Benchmark for Tm4Mo4O11 (Pbam)

### Volume
| source | value | notes |
|---|---|---|
| r2SCANh | 12.06 Å³/atom | calculated |
| measured | 12.32 Å³/atom | 293 K, diffraction |